DFT results

[r2SCAN meta-GGA] half-Heusler LiMgP: cell volume per atom = 17.9 A^3/atom
[r2SCAN meta-GGA] Ir2Te3 in Pbcn: cell volume per atom = 22.5 A^3/atom
[HSE06 hybrid DFT] HfZnAs2 in P3m1: cell volume per atom = 21.8 A^3/atom
[r2SCAN+rVV10] rhombohedral KBa(BH4)2 in R-3m: cell volume per atom = 11.4 A^3/atom
[r2SCAN+rVV10] CaSn2F6 in P-1: cell volume per atom = 16.0 A^3/atom [lab value: volume = 16.73 Å³/atom (diffraction)]
[r2SCAN meta-GGA] monoclinic barium gold oxide Ba3Au2O6 in C2/m: cell volume per atom = 20.9 A^3/atom
[DFT (PBE)] tetragonal intermetallic ScZr2Sn in P4/mmm: cell volume per atom = 22.3 A^3/atom
[DFT (PBE)] CsGaSn5 in I-4m2: cell volume per atom = 37.6 A^3/atom
[r2SCAN meta-GGA] rhombohedral CdZnGe2O6 in R-3: cell volume per atom = 10.6 A^3/atom
[r2SCAN+rVV10] cubic strontium cadmium antimonide Sr3Cd3Sb4 in I-43d: cell volume per atom = 29.4 A^3/atom
[r2SCAN+rVV10] Na2BaPb in Pmmn: cell volume per atom = 36.1 A^3/atom
[rev-vdW-DF2] KI3 in C2/m: cell volume per atom = 43.4 A^3/atom
[DFT (PBEsol)] B4 zinc(II) oxide: cell volume per atom = 11.8 A^3/atom [lab value: volume = 11.90 Å³/atom (293 K, diffraction)]
[r2SCAN meta-GGA] trigonal CaAs2O6 in P-31m: cell volume per atom = 11.5 A^3/atom
[r2SCAN+rVV10] monoclinic Li2GeTe2 in Cm, spin-paired calculation: cell volume per atom = 24.6 A^3/atom
[HSE06 hybrid DFT] trigonal Li2BeSbH in P3m1: cell volume per atom = 16.1 A^3/atom
[r2SCAN meta-GGA] monoclinic iron indium oxide Fe2InO4 in C2/m: cell volume per atom = 11.8 A^3/atom
[r2SCAN meta-GGA] tetragonal calcium copper phosphide CaCu2P2 in I4/mmm: cell volume per atom = 15.5 A^3/atom
[r2SCAN meta-GGA] tetragonal copper zinc selenide CuZnSe2 in I-42d: cell volume per atom = 21.4 A^3/atom
[r2SCAN meta-GGA] cubic In7GeIrO8 in F-43m: cell volume per atom = 15.4 A^3/atom
[r2SCAN meta-GGA] orthorhombic yttrium aluminum germanide YAlGe in Cmcm: cell volume per atom = 20.3 A^3/atom [lab value: volume = 20.31 Å³/atom (diffraction)]
[r2SCAN meta-GGA] cubic nickel aluminum silicide Ni2AlSi3 in Pn-3m: cell volume per atom = 13.2 A^3/atom
[r2SCAN meta-GGA] orthorhombic BiVO4 (bismuth orthovanadate) in Pmn2_1: cell volume per atom = 15.3 A^3/atom [lab value: BiVO4 (Pbcn): volume = 13.51 Å³/atom (diffraction)]
[r2SCAN meta-GGA] CsRb2AlF6 in P21/m: cell volume per atom = 17.9 A^3/atom